Computed values

## ULi2F8 (#139)
PBEsol results
remark: doubtful
mean electron effective mass: 8.85 m_e

## tetragonal Hf$_{2}$Co$_{2}$Cu (P4/mbm)
PBEsol results
lowest optical phonon at the zone centre (negative if imaginary): -66.25 cm⁻¹

## triclinic C$_{12}$H$_{12}$N$_{2}$Te$_{2}$ (P$\bar{1}$), P = 2 GPa
r2SCAN-L results
theoretical band gap: 1.28 eV

## InV4Cu3O12 (Im-3)
PBEsol results
formation energy: -1.77 eV/atom

## RuNi3Cu4 (P-4m2)
PBEsol results
remark: without LO-TO splitting
highest zone-center phonon frequency: 276 cm-1

## orthorhombic Br$_{3}$F (Cmc2$_{1}$)
r2SCAN+D3(BJ) results
mean electron effective mass: 0.65 m_e

## trigonal RbAlSe$_{2}$O$_{8}$ (P$\bar{3}$m1), P = 12 GPa
r²SCAN results
mean electron effective mass: 0.53 m_e

## monoclinic Ga$_{4}$Al$_{2}$N$_{5}$P (Cm), P = 4 GPa
HSE06 results
theoretical smallest direct gap: 1.136 eV
median energy of the optical transitions: 7.952 eV

## BaTiO3 (I4/m)
r²SCAN results
theoretical band gap: 2.92 eV
expt.: BaTiO3 (P4mm): band gap 3.1 eV (powder, diffuse reflectance)

## NaScTe2 (R-3m), on the lattice of NaLuTe2
MACE-MPA-0 (machine-learned potential) results
shear modulus (Hill average): 16.16 GPa
Young's modulus (Hill average): 39.43 GPa
elastic constant C11: 56.64 GPa
elastic constant C12: 12.21 GPa
elastic constant C13: 11.09 GPa
elastic constant C33: 34.61 GPa

## NiAs-type MgS
G0W0+BSE results
refractive index at 589 nm with excitons: 2.463
expt.: MgS (B1, Fm-3m): refractive index 2.271 (at 589 nm)

## tetragonal Ir$_{3}$CuAl$_{4}$ (I4/mmm), I4/mmm atomic arrangement with 50% mixed pairs
vdW-DF-C09 results
theoretical band gap: 0.00 eV

## tetragonal Pt$_{5}$AgSi (P4/mmm)
SG4 results
elastic constant C33: 312.4 GPa
elastic constant C44: 74.81 GPa
Poisson's ratio (Hill average): 0.361
longitudinal speed of sound in a polycrystal: 4.393 km/s
transverse speed of sound in a polycrystal: 2.051 km/s
elastic Debye temperature: 276.9 K

## orthorhombic NiGe, shear strain of +2.25% between the [010] and [100] directions
vdW-DF2 results
density of states within about 0.2 eV of the Fermi level: 0.325 states/eV per atom

## trigonal YbCl$_{2}$ (P$\bar{3}$m1)
rev-vdW-DF2 results
mean electron effective mass: 0.39 m_e

## monoclinic MgHg$_{2}$S$_{3}$ (Cm), ordered, space group Cm
LAK results
remark: doubtful: it includes the strain energy of another functional's geometry
energy relative to the Cc order: 4.486 meV/atom

## V5Mn4Cu (P4/mmm)
r²SCAN results
density of states within about 0.2 eV of the Fermi level: 0.519 states/eV per atom

## CrRh2 (I4/mmm)
HSE06 results
elastic Debye temperature: 517.7 K

## Rh3Zn2Sb (P-3m1), -1.6% uniaxial strain along [11-20]
PET-MAD-S 1.6 (machine-learned potential) results
energy relative to the unstrained cell: 1.640 meV/atom
uniaxial stress, positive in tension: -2.191 GPa

## monoclinic MgLa$_{2}$FeO$_{6}$ (C2/m), P = 6 GPa
r²SCAN results
remark: doubtful: the run may have ended in a false, metastable or unconverged electronic or spin state
theoretical band gap: 0.00 eV

## rhombohedral RaMoF$_{6}$ (R$\bar{3}$m), (11$\bar{2}$0) in-plane biaxial strain of -1%
mBEEF results
net magnetic moment: 0.25 μB/atom

## Mn2SnPb3 (Fmm2), +2.4% biaxial strain in the (001) plane
PBEsol results
remark: doubtful
energy relative to the unstrained cell: 8.886 meV/atom

## triclinic C$_{6}$H$_{4}$F$_{4}$Br$_{2}$P$_{2}$ (P$\bar{1}$), P = 4.5 GPa
HSE06+D3 results
volume: 12.5 Å³/atom

## Hf5ZrSe3 (R3)
HSE06 results
density of states within about 0.2 eV of the Fermi level: 0.247 states/eV per atom

## tetragonal ErLi$_{2}$Au$_{3}$ (P4/mmm)
HSE06 results
remark: not the ground state; doubtful
density of states within about 0.2 eV of the Fermi level: 0.319 states/eV per atom

## orthorhombic Ti$_{6}$Co$_{5}$Cu (Immm)
EAM (force field) results
remark: without LO-TO splitting
highest zone-center phonon frequency: 299 cm-1

## monoclinic Zn$_{3}$Cd$_{3}$Se$_{5}$Te (C2/m)
r²SCAN results
volume: 22.5 Å³/atom

## AgC2N3 (Cmcm)
rVV10 results
theoretical band gap: 2.61 eV

## H-type La2Si2O7 (P-1), -1.5% uniaxial strain along [010]
DD-RSH-CAM results
theoretical band gap: 8.65 eV

## orthorhombic BaCoBi$_{2}$ (Cmcm), spins antiparallel between neighbouring (001) planes
r²SCAN results
volume: 29.9 Å³/atom

## Ba3Co2O6 (I4/mmm)
OFR2 results
net magnetic moment: 0.58 μB/atom

## tetragonal Cs$_{3}$TaSe$_{4}$ (I$\bar{4}$2m)
r²SCAN results
hole mass (harmonic mean over directions): 2.342 m_e